Calculated properties

ordered Na0.25Li0.75F (space group Pm-3m, #221) | LDA | energy of mixing from LiF and NaF in the Fm-3m structure: 83.95 meV/atom
rocksalt titanium carbide (space group Fm-3m, #225) | PBE | density of states within about 0.2 eV of the Fermi level: 0.150 states/eV per atom
L12 AuAg3 (space group Pm-3m, #221) | PBEsol | volume: 16.7 Å³/atom
MoTa (space group Pm-3m, #221) | PBEsol | volume: 16.3 Å³/atom
ordered Cd0.5Zn0.5S (space group P-4m2, #115), under 2 GPa | PBEsol | change in volume: -2.666 %
AlCu2Ru (space group F-43m, #216) | PBEsol | density: 8.536 g/cm³ | mean distance to the nearest neighbour: 2.526 Å | lattice constant a: 5.834 Å | mean distance from the Ru site to its 8 nearest neighbours: 2.526 Å
O3-NaCoO2 (space group R-3m), +1% biaxial strain in the (0001) plane, other dimensions held | LDA (VWN) | mean electron effective mass: 1.09 m_e
MgAgSb (space group F-43m) | PET-OMAD-S (machine-learned potential) | bulk modulus: 62 GPa
NiAs-type SnIr, -1.6% isotropic strain within the (0001) plane | PBEsol | density of states within about 0.2 eV of the Fermi level: 0.368 states/eV per atom | mean Fermi velocity: 8.421 10⁵ m/s | Drude plasma energy (mean over directions): 6.478 eV | Drude plasma energy (in the basal plane): 7.015 eV | Drude plasma energy (along c): 5.239 eV | resistivity times mean free path, ρλ (mean over directions): 10.86 10⁻¹⁶ Ω m²
Hg3Sr2Ba (space group P-3m1, #164) | PET-OMAD-S (machine-learned potential) | volume: 31.5 Å³/atom
carbon (space group Fd-3m, #227), under 6 GPa | HSE06@PBE | calculated smallest direct gap: 6.985 eV; vs observed: C (diamond, Fd-3m) at ambient pressure: smallest direct gap = 7.02 eV (single crystal, 295 K, type IIb, optical)
ZB indium phosphide, +1% isotropic strain within the (111) plane | PET-OMat-S (machine-learned potential) | mean lattice thermal conductivity at 300 K: 62.95 W/(m K) | lattice thermal conductivity across the c axis at 300 K: 62.87 W/(m K) | lattice thermal conductivity along the c axis at 300 K: 63.13 W/(m K) | mean lattice thermal conductivity at 300 K with a single isotope of each element: 63.47 W/(m K); vs observed: InP (F-43m): thermal conductivity = 0.68 W/(cm K) (300 K, n-type); unstrained InP (zincblende, F-43m): thermal conductivity = 68 W/(m K) (298 K), thermal conductivity = 0.7 W/(cm K) (300 K)
ordered ZnS0.5Te0.5 (space group R3m, #160), +1.5% isotropic strain within the (0001) plane | PBE | volume: 25.0 Å³/atom
Be (space group P63/mmc), at 10 GPa | PBEsol (remark: doubtful) | phonon-limited resistivity at 300 K: 2.8 μΩ cm; vs observed: Be (P63/mmc) at ambient pressure: resistivity = 4 μΩ cm (298 K, conductivity)
6H-silicon carbide, relaxed from P63mc | LDA (remark: doubtful: it includes the strain energy of another functional's geometry) | energy relative to the zinc blende structure: -1.01 meV/atom
strontium selenide (space group Fm-3m, #225), keeping the CaSe lattice | r2SCAN | mean electron effective mass: 0.35 m_e
B1 lead selenide, -1.6% isotropic strain within the (001) plane | HSEsol | calculated band gap: 0.50 eV; vs observed: unstrained PbSe (halite, Fm-3m): band gap = 0.26 eV (298 K)
famatinite-type In0.25Ga0.75P | PBEsol | formation energy: -0.34 eV/atom
SiGe (space group P-6m2) | PBEsol | shear modulus (Hill average): 56.27 GPa | Young's modulus (Hill average): 137.2 GPa | elastic constant C11: 167.3 GPa | elastic constant C12: 45.73 GPa | elastic constant C13: 29.61 GPa
CdV3N (space group Pm-3m, #221), keeping the Ni3CdN lattice | PET-OMat-S (machine-learned potential) | shear modulus (Hill average): 86.19 GPa | Young's modulus (Hill average): 237.2 GPa | elastic constant C11: 479.2 GPa | elastic constant C12: 237.4 GPa | elastic constant C44: 68.54 GPa | Poisson's ratio (Hill average): 0.376
diamond-cubic germanium (space group Fd-3m, #227), under 1.5 GPa | GFN1-xTB (tight binding) | volume: 23.9 Å³/atom; vs observed: Ge (Fd-3m) at ambient pressure: volume = 22.63 Å³/atom (diffraction)
GaLiGe (space group P6_3mc, #186) | PBEsol | volume: 16.9 Å³/atom; vs observed: volume = 17.07 Å³/atom (diffraction)
VZrN2 (space group R-3m, #166) | LDA | formation energy: -1.73 eV/atom
Ag3Fe (space group Pm-3m, #221) | PBE (remark: not the ground state; doubtful: it includes the strain energy of another functional's geometry) | energy of mixing from Ag and Fe in the Fm-3m structure: 292.8 meV/atom